Simulation summary

[DFT (PBEsol)] NiPdSi2 (110) surface (Pmm2), 9.1 Å thick film: surface energy = 1.0 J/m²
[DFT (PBEsol)] PbSe5Sn4 (110) surface (I4/mmm), 9.0 Å thick film: calculated smallest direct gap = 0.206 eV
[SevenNet-l3i5 (machine-learned potential)] BaSrTi2O6 (R3m), neutral O vacancy (5-fold site), 40-atom cell, from the pure elements: formation energy = 5.1 eV
[DFT (PBEsol)] ordered Ge0.125Si0.875 (R3m), Li_i (q = 0) center, 32-atom host supercell, Si-rich regime: formation energy = 0.2 eV
[RPBE] rhombohedral germanium(II) telluride (11-20) surface, 10.4 Å thick film: calculated band gap = 0.5 eV [experimental value: bulk GeTe (distorted rock salt, R3m): band gap 0.6 eV]
[r2SCAN+rVV10] ordered GeS0.25Te0.25Se0.5 (Pm): formation energy = -0.2 eV per atom
[DFT (PBE)] ordered Sn1.5Ge1.5P4 (P-6): calculated band gap = 0.0 eV
[DFT (PBEsol)] Al2CoNi (100) surface (Pmma), 4.0 Å thick film: mean distance to the nearest neighbour = 2.445 Å, distance between the film's outermost nuclei = 2.335 Å, shortest distance between two atoms = 2.430 Å
[DFT (PBEsol)] Sn2GeSiO8 (Pm): elastic Debye temperature = 645.4 K
[r2SCAN+rVV10] C1b MnPtSb (110) surface, 6.6 Å thick film: net magnetic moment = 1.4 μB per atom
[DFT (PBEsol)] wurtzite gallium mononitride, V_N (q = 0) center, cell size N_atoms = 36: calculated widest gap near the Fermi level = 2.147 eV, calculated gap between filled and empty levels = 0.000 eV [experimental value: undoped GaN (hexagonal, P63mc): band gap 3.4 eV]
[DFT (PBE)] plumbous oxide, freestanding sheet: electron affinity = 2.0 eV
[DFT (PBEsol)] ordered Cd0.5Mg0.5Te (11-20) surface (P3m1), 9.1 Å thick film: mean distance to the nearest neighbour = 2.749 Å, distance between the film's outermost nuclei = 7.317 Å, shortest distance between two atoms = 2.722 Å
[PET-OMat-S (machine-learned potential)] FeMo2Ni2 (C2/m) (remark: not the ground state): shear modulus (Hill average) = 77.33 GPa, Young's modulus (Hill average) = 207.5 GPa, highest zone-centre vibration of the computed cell = 296.1 cm⁻¹, energy of mixing from Fe3Ni2 and Mo3Ni2 in the C2/m structure = 7.526 meV/atom, Poisson's ratio (Hill average) = 0.342, longitudinal speed of sound in a polycrystal = 5.815 km/s
[DFT (PBEsol)] NbSTe3W, freestanding sheet: mean distance to the nearest neighbour = 2.578 Å, height between the outermost atoms = 3.886 Å, lattice constant a = 3.346 Å, lattice constant b = 6.013 Å, mean distance from S to its 3 nearest neighbours = 2.404 Å, mean distance from Te to its 3 nearest neighbours = 2.763 Å
[DFT (PBE)] B6Mg2Mn (001) surface (C2/m), 18.6 Å thick film: density of states within about 0.2 eV of the Fermi level = 0.278 states/eV per atom, spin polarisation near the Fermi level = 1.86 %
[PBEsol+D3] 1T-SSeSn, freestanding sheet, thickness of 3 layers (remark: doubtful): ionization potential = 5.7 eV
[DFT (PBE)] Li2ScTa (Pmm2): bulk modulus = 52 GPa
[DFT (LDA)] rubidium fluoride (001) surface (Fm-3m), 16.4 Å thick film: mean distance to the nearest neighbour = 2.712 Å, distance between the film's outermost nuclei = 13.69 Å, shortest distance between two atoms = 2.691 Å
[PBE+D3(BJ)] S2Se2TaW (P3m1), S_Se (q = 0) center (next to 3 W), 24-atom supercell, elemental reference states: formation energy = -0.5 eV
[PET-OMat-S+D3(BJ) (machine-learned potential)] I6K4Sn (Pbam): formation energy = -1.5 eV per atom
[DFT (PBEsol)] tetragonal zircon bismuth vanadium tetraoxide (110) surface (I41/amd), 5.2 Å thick film: ionization potential = 7.8 eV
[DFT (LDA)] AlB2-type CrB2 (P6/mmm), (11-20) surface, 7.4 Å film: density of states within about 0.2 eV of the Fermi level = 0.612 states/eV per atom, spin polarisation near the Fermi level = -5.92 %, largest spin moment on one atom = 0.816 μB
[PET-OMAD-S (machine-learned potential)] barium silicide (11-20) surface (P6/mmm), 10.2 Å thick film: surface energy = 0.4 J/m²
[MACE-MPA-0 (machine-learned potential)] ordered In0.5Al0.5ScO3 (R3): bulk modulus = 168 GPa
[DFT (PBE)] LiF (Fm-3m): volume = 8 Å³ per atom [experimental value: volume 8.17 Å³/atom (diffraction)]
[DFT (PBE)] Ag2NiSn (P4/nmm), (100) surface, 6.3 Å film: density of states within about 0.2 eV of the Fermi level = 0.663 states/eV per atom
[DFT (r2SCAN)] As2GaIn5P4 (P1): mean electron effective mass = 0.06 electron masses
[DFT (r2SCAN)] ordered In0.5Ga0.5As0.5Sb0.5 (P3m1), Sn_Sb center, ε_biaxial = +0.5%, strain plane (0001) in the ordered-cell basis, Sn doping level 25%: density of states within about 0.4 eV of the Fermi level = 0.168 states/eV per atom
[PBE+D3(BJ)] SnSiO4 (P-421m), (100) surface, 9.1 Å film (remark: doubtful: it includes the strain energy of another functional's geometry): surface energy = 1.1 J/m²
[rSCAN] Al4Te2SeS, sheet (remark: doubtful): electron affinity = 3.7 eV
[DFT (r2SCAN)] In2Ga3P3As2 (Cm), neutral P vacancy (next to 1 Ga and 3 In), 30-atom cell, from the pure elements (remark: doubtful: it includes the strain energy of another functional's geometry): formation energy = 3.1 eV